Calculated properties

* Ni2In3 (P-3m1): MACE-MPA-0 (machine-learned potential) average volume per atom 18.3 Å^3/atom; vs lab value: volume = 17.65 Å³/atom (diffraction)
* MgMo2O4 (Fd-3m): PET-OMAD-S (machine-learned potential) average volume per atom 10.9 Å^3/atom
* K2CaCdSb2 (P-4m2), -1.2% uniaxial strain along [100]: DFT-PBEsol average volume per atom 33.3 Å^3/atom
* PtCoZnGa (F-43m): MACE-MPA-0 (machine-learned potential) (remark: not the ground state) average volume per atom 13.5 Å^3/atom
* HfZrPtN (P-6m2): MACE-MPA-0 (machine-learned potential) average volume per atom 15.6 Å^3/atom
* NaTlAg2Te2 (P-3m1): TM average volume per atom 26.3 Å^3/atom
* HfBi2 (P4/nmm): DFT-PBEsol average volume per atom 26.3 Å^3/atom
* Al3Cu2 (I4/mmm), at a pressure of 4 GPa: HISS average volume per atom 13.7 Å^3/atom
* zinc-blende indium antimonide (F-43m), +2% uniaxial deformation along [110]: LAK average volume per atom 38.0 Å^3/atom; vs lab value: unstrained InSb (F-43m): volume = 34.12 Å³/atom (diffraction)
* KAgC2 (P4/mmm), -1.5% (110) biaxial strain: HISS average volume per atom 23.8 Å^3/atom
* PbRu2O6 (P-31m): GAM average volume per atom 14.1 Å^3/atom
* Ca2RuZn3 (R-3m): SG4 average volume per atom 18.3 Å^3/atom
* Sn3PbSi2 (Imm2), +3.6% (100) biaxial strain: DFT-r2SCAN average volume per atom 32.2 Å^3/atom
* Zn3WN4 (I-42m): DFT-r2SCAN average volume per atom 12.2 Å^3/atom
* ZrVNb2 (Imm2): MACE-MPA-0 (machine-learned potential) average volume per atom 18.2 Å^3/atom
* Sr2Ag2Al (Immm): MACE-MPA-0 (machine-learned potential) average volume per atom 27.8 Å^3/atom
* In2AlGaP3As (Cm): DFT (LDA) average volume per atom 22.9 Å^3/atom
* HfZr2S2Se4 (P3m1), -0.75% (0001) biaxial strain: PET-OMAD-S+D3(BJ) (machine-learned potential) average volume per atom 21.6 Å^3/atom
* Pd2In3 (P-3m1): DFT-PBEsol average volume per atom 19.6 Å^3/atom
* SiO2 (P21/c), -0.75% biaxial strain in the (100) plane: MACE-MPA-0 (machine-learned potential) average volume per atom 15.3 Å^3/atom; vs lab value: unstrained SiO2 (P3221): volume = 12.54 Å³/atom (diffraction)
* MoRh (Cmmm): DFT-PBEsol average volume per atom 14.4 Å^3/atom
* Sc3S (Cmcm): DFT-r2SCAN average volume per atom 20.1 Å^3/atom
* K2NaLiSSe (Pmm2): DFT-PBEsol average volume per atom 24.8 Å^3/atom
* K2ZnSnBi2 (P3m1): DFT-HSE06 average volume per atom 38.8 Å^3/atom